{"compound": "Fe2CrAl", "space_group": "Fm-3m", "method": "DFT-r2SCAN", "net magnetization [μB per atom]": 0.0, "experimental value": "saturation moment per atom = 0.3952 μB (2 K, SQUID)"}
{"compound": "orthorhombic iron aluminum titanium oxide (FeAlTiO5)", "space_group": "No. 36", "system": "element: Al", "method": "r2SCAN+U", "electric field gradient V_zz at the Al site [10²¹ V/m²]": -0.38, "η_Q(Al)": 0.08, "²⁷Al quadrupolar coupling constant [MHz]": 1.34, "ν_NQR of the highest-frequency ²⁷Al line [MHz]": 0.4}
{"compound": "monoclinic titanium tantalum oxide (Ti2TaO6)", "space_group": "No. 12", "system": "(0 2 1) facet", "method": "r2SCAN+U", "E_ads(H) on an anion [eV]": 0.02}
{"compound": "hexagonal Zr5GeSb3", "space_group": "No. 193", "method": "DFT-r2SCAN", "net magnetization [μB per atom]": 0.0}